| Crystal | Symmetry | System | experiment | Method | Remark | Result |
|---|---|---|---|---|---|---|
| Al2InSb3 | #156 | under uniaxial strain of -0.5% in the [0001] direction | - | PBEsol | - | unit-cell edge length a 4.450 angstrom; cell length c 10.82 angstrom; theoretical density 4.779 g cm⁻³; average nearest-neighbor distance ⟨d_NN⟩ 2.685 angstrom; distance from antimony to the closest atom in its first coordination shell 2.652 angstrom; maximum distance from Sb to its first-shell neighbors 2.808 angstrom |
| ordered Hf0.25Ti0.75O2 | #71 | under uniaxial strain of -0.75% in the [010] direction | - | PBE | - | unit-cell edge length a 6.093 angstrom; unit cell dimension b 6.575 angstrom; cell length c 6.673 angstrom; theoretical density 5.591 g cm⁻³; average nearest-neighbor distance ⟨d_NN⟩ 1.973 angstrom; distance from oxygen to the closest atom in its first coordination shell 1.945 angstrom |
| FeTm2C4 | #72 | - | - | PBE | - | unit-cell edge length a 7.439 angstrom; unit cell dimension b 9.423 angstrom; cell length c 4.972 angstrom |
| ZrHfAs3Se | #99 | ε_biax = +1% in the (110) plane | - | LDA | - | unit-cell edge length a 3.741 angstrom; cell length c 7.986 angstrom; theoretical density 8.519 g cm⁻³; average nearest-neighbor distance ⟨d_NN⟩ 2.730 angstrom; distance from hafnium to the closest atom in its first coordination shell 2.781 angstrom; maximum distance from Hf to its first-shell neighbors 2.833 angstrom |
| ordered CGe0.5Si0.5 | #12 | 6 GPa | - | PBE | - | unit-cell edge length a 9.283 angstrom; unit cell dimension b 2.736 angstrom; cell length c 6.894 angstrom; theoretical density 4.748 g cm⁻³; average nearest-neighbor distance ⟨d_NN⟩ 1.770 angstrom; distance from germanium to the closest atom in its first coordination shell 2.068 angstrom |
| FeCrCl4 | #8 | ε_biax = -1.2% in the (001) plane | - | rev-vdW-DF2 | - | unit-cell edge length a 6.220 angstrom; unit cell dimension b 3.417 angstrom; cell length c 11.71 angstrom; theoretical density 3.337 g cm⁻³; average nearest-neighbor distance ⟨d_NN⟩ 2.410 angstrom; distance from iron to the closest atom in its first coordination shell 2.446 angstrom |
| SnTi2 | #194 | ε_biax = -1% in the (0001) plane | unstrained SnTi2 (hP6, P63/mmc): a = 4.65 Å | PBEsol | - | unit-cell edge length a 4.644 angstrom; cell length c 5.586 angstrom; theoretical density 6.825 g cm⁻³; average nearest-neighbor distance ⟨d_NN⟩ 2.719 angstrom; distance from titanium to the closest atom in its first coordination shell 2.681 angstrom; maximum distance from Ti to its first-shell neighbors 3.023 angstrom |
| LaCeCu2Sn2 | P-6m2 | - | - | PBEsol | - | unit-cell edge length a 4.526 angstrom; cell length c 15.64 angstrom; theoretical density 7.702 g cm⁻³; average nearest-neighbor distance ⟨d_NN⟩ 2.807 angstrom |
| ordered W0.25Mo0.75N | #12 | ε_biax = +1.2% in the (100) plane | - | r2SCAN | - | unit-cell edge length a 12.36 angstrom; unit cell dimension b 2.887 angstrom; cell length c 5.009 angstrom; theoretical density 10.71 g cm⁻³; average nearest-neighbor distance ⟨d_NN⟩ 2.166 angstrom; distance from molybdenum to the closest atom in its first coordination shell 2.152 angstrom |
| TcReB4 | #12 | ε_biax = +1.5% in the (001) plane | - | PBEsol | - | unit-cell edge length a 15.93 angstrom; unit cell dimension b 2.928 angstrom; cell length c 4.980 angstrom; theoretical density 9.909 g cm⁻³; average nearest-neighbor distance ⟨d_NN⟩ 1.957 angstrom; distance from rhenium to the closest atom in its first coordination shell 2.237 angstrom |
| TlAgTe | #62 | - | a = 8.775, b = 4.867, c = 7.763 Å (diffraction, on the paper's own axes) | PBEsol | - | unit-cell edge length a 8.581 angstrom; unit cell dimension b 4.829 angstrom; cell length c 7.768 angstrom; theoretical density 9.076 g cm⁻³; average nearest-neighbor distance ⟨d_NN⟩ 2.936 angstrom |
| LTT NiPr2O4 | - | - | a = 5.49, c = 12.17 Å (diffraction) | PBE+U | - | unit-cell edge length a 5.573 angstrom; cell length c 12.29 angstrom |
| ramsdellite MnO2 | Pnma | - | a = 9.323, b = 2.848, c = 4.453 Å (diffraction, on the paper's own axes), density = 4.874 g/cm³ (ramsdellite, from unit cell) | PBE+D3(BJ) | not the ground state | unit-cell edge length a 9.019 angstrom; unit cell dimension b 2.867 angstrom; cell length c 4.667 angstrom; theoretical density 4.785 g cm⁻³; average nearest-neighbor distance ⟨d_NN⟩ 1.896 angstrom; shortest interatomic distance involving Mn 1.891 angstrom |
| NiAs-type MnSb | - | ferromagnetic | MnSb (NiAs type, P63/mmc): a = 4.12, c = 5.784 Å; MnSb (hexagonal, P63/mmc): density = 6.9 g/cm³ (298 K) | PBE | - | unit-cell edge length a 4.085 angstrom; cell length c 5.581 angstrom; theoretical density 7.274 g cm⁻³; average nearest-neighbor distance ⟨d_NN⟩ 2.741 angstrom |
| A15 V3Si | Pm-3n | - | a = 4.725 Å (cubic, single crystal, 293 K, plastically deformed under 10%, 24.9 at% Si, Kossel X-ray diffraction), density = 5.67 g/cm³ (A15, fast-neutron irradiated, hydrostatic weighing) | r2SCAN | - | unit-cell edge length a 4.682 angstrom; theoretical density 5.853 g cm⁻³; average nearest-neighbor distance ⟨d_NN⟩ 2.410 angstrom |
| Cu2Al3Ru | #99 | 1.5 GPa | - | PBE | - | unit-cell edge length a 2.790 angstrom; cell length c 10.87 angstrom; theoretical density 6.071 g cm⁻³; average nearest-neighbor distance ⟨d_NN⟩ 2.594 angstrom; mean Ru-site bond distance (CN = 12) 2.660 angstrom |
| ReMoS2Se2 | #187 | ε_biax = -1% in the (0001) plane | - | r2SCAN+D3(BJ) | - | unit-cell edge length a 3.164 angstrom; cell length c 12.80 angstrom; theoretical density 7.548 g cm⁻³; average nearest-neighbor distance ⟨d_NN⟩ 2.461 angstrom; distance from sulfur to the closest atom in its first coordination shell 2.401 angstrom; maximum distance from S to its first-shell neighbors 2.401 angstrom |
| ordered ZrTa0.5Nb0.5N2 | #25 | - | - | r2SCAN | - | unit-cell edge length a 3.065 angstrom; unit cell dimension b 5.533 angstrom; cell length c 5.331 angstrom; theoretical density 9.411 g cm⁻³; average nearest-neighbor distance ⟨d_NN⟩ 2.225 angstrom; distance from nitrogen to the closest atom in its first coordination shell 2.201 angstrom |
| Al2Mo3Ti3C4 | #156 | - | - | PBE | - | unit-cell edge length a 3.039 angstrom; cell length c 18.69 angstrom; theoretical density 5.925 g cm⁻³; average nearest-neighbor distance ⟨d_NN⟩ 2.224 angstrom; distance from molybdenum to the closest atom in its first coordination shell 2.104 angstrom; maximum distance from Mo to its first-shell neighbors 2.224 angstrom |
| ordered In0.5Ga0.5AlO3 | #146 | ε_biax = +0.8% in the (0001) plane | - | PBE | - | unit-cell edge length a 5.124 angstrom; cell length c 13.51 angstrom; theoretical density 5.426 g cm⁻³; average nearest-neighbor distance ⟨d_NN⟩ 1.947 angstrom; distance from indium to the closest atom in its first coordination shell 2.106 angstrom; maximum distance from In to its first-shell neighbors 2.297 angstrom |
| HfSiC2 | Cm | -3% biaxial strain in the (001) plane | - | LDA | - | unit-cell edge length a 26.05 angstrom; unit cell dimension b 3.105 angstrom; cell length c 5.630 angstrom; theoretical density 8.555 g cm⁻³; average nearest-neighbor distance ⟨d_NN⟩ 1.941 angstrom; distance from hafnium to the closest atom in its first coordination shell 2.060 angstrom |
| AuLiF6 | #148 | - | a = 5.003, c = 13.716 Å (299 K, synchrotron powder XRD) | PBEsol | doubtful | unit-cell edge length a 5.071 angstrom |
| Ga2InP3 | #119 | ε_biax = +1.5% in the (110) plane | - | PBEsol | - | unit-cell edge length a 3.941 angstrom; cell length c 17.07 angstrom; theoretical density 4.351 g cm⁻³; average nearest-neighbor distance ⟨d_NN⟩ 2.406 angstrom; distance from indium to the closest atom in its first coordination shell 2.527 angstrom; maximum distance from In to its first-shell neighbors 2.527 angstrom |
| Co8NbTi3 | #160 | ε_biax = +1.5% in the (11-20) plane | - | PBEsol | - | unit-cell edge length a 4.697 angstrom; cell length c 23.16 angstrom; theoretical density 8.074 g cm⁻³; maximum distance from Nb to its first-shell neighbors 2.922 angstrom; strain perpendicular to the (11-20) plane -1.038 % |